Computed values

compound, symmetry, case, expt., theory, remark, result
germanium-I, -, -, "Knoop hardness 7.65 GPa, longitudinal speed of sound 5.295 km/s (cubic, 0 K), transverse speed of sound 3.18 km/s (298 K, quasi-isotropic), Debye temperature 360 K (diamond, mean value)", GFN1-xTB (tight binding), -, Vickers hardness (empirical estimate) 4.922 GPa; longitudinal speed of sound in a polycrystal 4.776 km/s; transverse speed of sound in a polycrystal 2.567 km/s; elastic Debye temperature 294.3 K
tetragonal EuNiSn3, I4mm, (001) plane strained biaxially by +1.6%, -, PBEsol, -, "density of states within about 0.2 eV of the Fermi level 0.675 states/eV per atom; spin polarisation near the Fermi level 45.98 %; largest spin moment on one atom 6.567 μB; energy relative to the unstrained cell 4.047 meV/atom; mean in-plane stress, positive in tension 1.711 GPa"
V3WCN2, Imm2, +2.4% biaxial strain in the (010) plane, -, r2SCAN, -, volume 10.4 Å³/atom
Ca4SbBr5, C2/m, -, -, HSE06, -, shortest distance from Br to its first shell of neighbours 2.913 Å; longest distance from Br to its first shell of neighbours 3.142 Å
Sr2InAg4Ga3, P-4m2, -, -, r2SCAN, -, volume 22.7 Å³/atom
orthorhombic Pb2SeTe, Imma, -, -, r2SCAN+SOC, doubtful: it includes the strain energy of another functional's geometry, formation energy -0.52 eV/atom
rhombohedral C4Cl3CoO4Pb, R3, -, -, DD-r2SCANH, -, calculated smallest direct gap 5.063 eV
triclinic PdGaF6, P-1, -, -, PET-MAD-S 1.6 (machine-learned potential), -, formation energy -2.11 eV/atom
orthorhombic K2AgCl, Cmcm, -, -, GAM, -, formation energy -0.91 eV/atom
FeN3O3Br, P63mc, at 2 GPa, -, r2SCAN+rVV10, -, volume 15.3 Å³/atom
monoclinic copper germanium selenide, Cc, -, "band gap 0.81 eV (300 K, optical absorption edge)", sX-LDA, -, calculated band gap 0.57 eV
monoclinic C4H11NO2, P21/c, at 1.5 GPa, -, rVV10, doubtful: two programs disagree under rVV10, hole mass (harmonic mean over directions) 1.504 m_e